VTaGe (Fmmm, orthorhombic) by PET-MAD-S 1.6 (machine-learned potential) (remark: without LO-TO splitting) -> ω_max(Γ) 325 cm⁻¹
Ni3S (Cmcm, orthorhombic) by MACE-MPA-0 (machine-learned potential) (remark: doubtful: it relaxed to a cell whose proportions differ from the given one's by over 8%; without LO-TO splitting) -> ω_max(Γ) 392 cm⁻¹
Ba2SrRuS6 (R-3) by MACE-MPA-0 (machine-learned potential) (remark: not the ground state; without LO-TO splitting) -> ω_max(Γ) 352 cm⁻¹
Bi6La3SbAs2 (C2/m, monoclinic) by DFT-PBEsol (remark: without LO-TO splitting) -> ω_max(Γ) 137 cm⁻¹
AlNb (P21/m, monoclinic) by DFT-r2SCAN (remark: without LO-TO splitting) -> ω_max(Γ) 349 cm⁻¹
SnGaMn (I4mm, tetragonal), constrained to the MnAlSn lattice by DFT-HSE06 (remark: without LO-TO splitting) -> ω_max(Γ) 269 cm⁻¹
Rb2AgTlI4 (P2/m) by DFT-HSE06 (remark: without LO-TO splitting) -> ω_max(Γ) 125 cm⁻¹
Pd3O8 (R-3, rhombohedral), constrained to the Ni3O8 lattice by SevenNet-l3i5 (machine-learned potential) (remark: without LO-TO splitting) -> ω_max(Γ) 833 cm⁻¹
ordered ZnGeP1.5Sb0.5 (C2, monoclinic), -3.6% [010] uniaxial strain by PET-MAD-S 1.6 (machine-learned potential) (remark: without LO-TO splitting) -> ω_max(Γ) 361 cm⁻¹
CaInGa2 (Cmcm) by DFT-PBEsol (remark: without LO-TO splitting) -> ω_max(Γ) 189 cm⁻¹
TlMgRbF4 (I4mm, tetragonal), (001) biaxial strain, ε = +1.2% by DFT-PBEsol (remark: without LO-TO splitting) -> ω_max(Γ) 437 cm⁻¹
sulfur mononitride (P21/c, monoclinic) by r2SCAN+D3(BJ) (remark: without LO-TO splitting) -> ω_max(Γ) 957 cm⁻¹
ordered Ge0.625Si0.375 (Pm, monoclinic) by MACE-MPA-0 (machine-learned potential) (remark: without LO-TO splitting) -> ω_max(Γ) 333 cm⁻¹
CASN (P21, monoclinic) by HSEsol (remark: without LO-TO splitting) -> ω_max(Γ) 932 cm⁻¹
indium antimonide-I, +3.6% [110] uniaxial strain by DFT (LDA) (remark: without LO-TO splitting) -> ω_max(Γ) 177 cm⁻¹ [observed: unstrained InSb (zincblende, F-43m): highest zone-centre phonon = 179.6 cm⁻¹ (300 K, polarized micro-Raman)]
open-framework silicon (Si24), -0.8% [010] uniaxial strain by GFN1-xTB (tight binding) (remark: without LO-TO splitting) -> ω_max(Γ) 485 cm⁻¹ [observed: unstrained Si (diamond, Fd-3m): highest zone-centre phonon = 520.2 cm⁻¹ (single crystal, 298 K, Raman scattering)]
BiSc3SeTe5 (Cm, monoclinic), (100) biaxial strain, ε = -2% by r2SCAN+rVV10 (remark: without LO-TO splitting) -> ω_max(Γ) 269 cm⁻¹
SrAl4O7 (C2/c), -2% uniaxial strain along [010] by DFT-r2SCAN (remark: without LO-TO splitting) -> ω_max(Γ) 977 cm⁻¹
Hg4Mg2Se5Te (P3m1, trigonal), constrained to the Mg2Cd4Se5Te lattice by DFT-r2SCAN (remark: without LO-TO splitting) -> ω_max(Γ) 291 cm⁻¹
Pt4Pd6LiZn (I4/mmm) by MACE-MPA-0 (machine-learned potential) (remark: without LO-TO splitting) -> ω_max(Γ) 393 cm⁻¹
CdScAsS (R3m) by DFT-HSE06 (remark: without LO-TO splitting) -> ω_max(Γ) 339 cm⁻¹
rock salt indium nitride, +0.5% [111] uniaxial strain by GFN1-xTB (tight binding) (remark: without LO-TO splitting) -> ω_max(Γ) 256 cm⁻¹ [observed: InN (F-43m): highest zone-centre phonon = 457 cm⁻¹ (film, Raman scattering)]
In2AlLaO6 (R-3, rhombohedral) by DFT (LDA) (remark: without LO-TO splitting) -> ω_max(Γ) 611 cm⁻¹
Li2GeMoN4 (I-4), +2% biaxial strain in the (001) plane, other dimensions held by PET-OMAD-S (machine-learned potential) (remark: without LO-TO splitting) -> ω_max(Γ) 895 cm⁻¹